Measurements on Nd2O3 (P321) find a volume of 15.35 Å³/atom (diffraction).
Q: What does PET-OMat-S+D3(BJ) (machine-learned potential) give for Nd2O3 (space group C2/m, No. 12)?
A: The cell volume per atom is 15.3 Å3/atom.

Task: estimate the GFN1-xTB (tight binding) result for Ga3P2As (space group P3m1) (+3% biaxial strain in the (0001) plane).
Answer: cell volume per atom 24.0 Å3/atom